First-principles data

Cu<sub>3</sub>TaTe<sub>4</sub> (copper tantalum telluride) (P-43m, #215) was studied in DFT (PBEsol), where its static dielectric constant equals 10.4.
TiSnS4 (I-4) was studied in DFT-LDA (remark: doubtful), where its static dielectric constant equals 13.6.
Within DFT (PBE), half-Heusler FeTaSb is found to have a static dielectric constant of 36.8.
Hf<sub>2</sub>ThO<sub>6</sub> (C2/c, #15) (on the lattice of ThTi2O6) was studied in r2SCAN meta-GGA, where its static dielectric constant equals 18.2.
LaCuOSe (lanthanum copper oxyselenide) (P4/nmm, #129) was studied in DFT (PBEsol), where its static dielectric constant equals 20.4.
Al3As2Sb (I-4m2) (-2% biaxial strain in the (001) plane) was studied in r2SCAN meta-GGA, where its static dielectric constant equals 10.7.
Within PBEsol+D3(BJ), rock-salt sodium bromide (Fm-3m, #225) (+1% uniaxial strain along [001]) is found to have a static dielectric constant of 5.9. When unstrained NaBr (Fm-3m) is measured, the static permittivity is 5.99 (bulk).
Within r2SCAN meta-GGA, β-Ge3N4 (P63/m) (-3.6% biaxial strain in the (0001) plane) is found to have a static dielectric constant of 9.7. Measurements on Ge3N4 (phase not stated) find a static permittivity of 6.5 (film).
Al<sub>4</sub>PAs<sub>3</sub> (R3m, #160) was studied in DFT (PBEsol), where its static dielectric constant equals 11.3.
Within DFT (PBE), AlB3N4 (R3m) (at 1.5 GPa) is found to have a static dielectric constant of 8.7.
SrSe (strontium selenide) (Fm-3m, #225) was studied in DFT-LDA, where its static dielectric constant equals 11.3. As measured, SrSe (Fm-3m) has a static permittivity of 8.5.
Within DFT (PBEsol), SnGeO4 (I41md) (remark: doubtful) is found to have a static dielectric constant of 16.4.
Within DFT (PBEsol), cubic perovskite cesium cadmium fluoride is found to have a static dielectric constant of 9.5.
Within DFT (PBE), ZnMgO<sub>2</sub> (P3m1, #156) (-1% biaxial strain in the (0001) plane) is found to have a static dielectric constant of 7.7.
Within DFT (PBEsol), ilmenite cadmium titanium oxide (R-3, #148) is found to have a static dielectric constant of 21.6. When it is measured, the static permittivity is 20 (powder, along c, infrared reflectance).
rhombohedral SbI3 (R-3) (at 8 GPa) was studied in PBE+D3(BJ), where its static dielectric constant equals 21.4. Experimentally, SbI3 (R-3) at ambient pressure has a static permittivity of 9.1 (293 K, at 375 MHz).
HfO2 (P42/nmc) (-0.8% biaxial strain in the (001) plane) was studied in DFT (PBEsol), where its static dielectric constant equals 47.3. In the lab, unstrained HfO2 (phase not stated) shows a static permittivity of 25 (298 K).
monoclinic Li2ZrO3 (C2/c) was studied in DFT (PBEsol), where its static dielectric constant equals 27.6. Experiment gives it a static permittivity of 14.1 (powder, microwave dielectric measurement).
Within DFT (PBEsol), Ge<sub>3</sub>SiO<sub>8</sub> (R-3, #148) (-1.2% biaxial strain in the (0001) plane) is found to have a static dielectric constant of 18.8.
Within DFT (PBE), NaBiTi<sub>2</sub>O<sub>6</sub> (bismuth sodium titanate) (R3, #146) is found to have a static dielectric constant of 74.4. Experimentally, Na0.5Bi0.5TiO3 (rhombohedral perovskite, R3c) has a static permittivity of 150 (ceramic, 10 K, IR and THz spectroscopy).
Within DFT (PBE), anatase-type zirconium dioxide is found to have a static dielectric constant of 16.8. As measured, ZrO2 (phase not stated) has a static permittivity of 25.
Within r2SCAN+D4, sylvite (potassium chloride) is found to have a static dielectric constant of 4.6. Measurements on it find a static permittivity of 4.85 (table mostly at 300 K).
Na<sub>2</sub>BaS<sub>2</sub> (P-3m1, #164) was studied in DFT (PBEsol), where its static dielectric constant equals 9.9.
Mg<sub>2</sub>SSe (P3m1, #156) (+2% uniaxial strain along [0001]) was studied in DFT (PBEsol), where its static dielectric constant equals 7.1.
NaSi<sub>2</sub>N<sub>3</sub> (Cmc2<sub>1</sub>, #36) (-0.8% uniaxial strain along [010]) was studied in DFT (PBEsol), where its static dielectric constant equals 8.4.
sodalite-type magnesia was studied in DFT (PBEsol), where its static dielectric constant equals 4.6. Experimentally, MgO (NaCl type, Fm-3m) has a static permittivity of 10 (at 1 MHz).
Within DFT (PBEsol), Tl3Br2I (P-6m2) (+1% uniaxial strain along [0001]) is found to have a static dielectric constant of 18.1.
NaNCO (R3m, #160) (+2.4% uniaxial strain along [0001], other dimensions held) was studied in DFT (PBE), where its static dielectric constant equals 5.0.
Within DFT (PBEsol), ScAlO<sub>3</sub> (scandium aluminate) (C2/m, #12) (-0.8% biaxial strain in the (001) plane) is found to have a static dielectric constant of 11.8.
rock-salt lithium bromide (Fm-3m, #225) was studied in PBE+D3(BJ), where its static dielectric constant equals 12.0. Experimentally, LiBr (Fm-3m) has a static permittivity of 13.2 (single crystal, 293 K, at 1 kHz).
PbSbAsO6 (P312) (+1% biaxial strain in the (0001) plane) was studied in DFT (PBE), where its static dielectric constant equals 19.4.
CsMgF3 (Pm-3m) was studied in DFT (PBEsol), where its static dielectric constant equals 7.2.